* NiAs-type manganese(II) selenide, +1% biaxial strain in the (0001) plane: PET-OMat-S (machine-learned potential) average volume per atom 19 Å³/atom; vs measured: unstrained MnSe (P63mc): volume 24.70 Å³/atom (diffraction)
* bcc potassium metal: PBEsol (remark: doubtful) average volume per atom 71 Å³/atom; vs measured: volume 72.23 Å³/atom (78 K, diffraction)
* SnZn2GeO6 in R3, rhombohedral, at 16 GPa: rigid-ion Morse (force field) average volume per atom 10 Å³/atom
* In2GaAl3P6 in Cm, -1% uniaxial strain along [010]: PET-OMat-S (machine-learned potential) average volume per atom 22 Å³/atom
* SbB2P3 in P3m1: PET-MAD-S 1.6 (machine-learned potential) average volume per atom 16 Å³/atom
* antifluorite potassium selenide, +1.5% biaxial strain in the (001) plane: SevenNet-0 (machine-learned potential) average volume per atom 40 Å³/atom; vs measured: unstrained K2Se (Fm-3m): volume 37.69 Å³/atom (diffraction)
* PbAlLa in I4_1md, tetragonal: rev-vdW-DF2 average volume per atom 28 Å³/atom
* CaH2 in P42/mnm, at 16 GPa: PBE+D3(BJ) average volume per atom 11 Å³/atom; vs measured: CaH2 (Pnma) at ambient pressure: volume 12.23 Å³/atom (293 K, diffraction)
* BaCaTi2O6 in P4mm: rigid-ion Morse (force field) (remark: doubtful) average volume per atom 12 Å³/atom
* SbTaC2 in P63mc: PBE+D3(BJ) average volume per atom 18 Å³/atom
* CuBiF4 in R-3m, at 5 GPa: PBE average volume per atom 14 Å³/atom
* BP (boron phosphide) in P6_3/mmc, hexagonal: PBEsol average volume per atom 10 Å³/atom; vs measured: BP (F-43m): volume 11.77 Å³/atom (diffraction)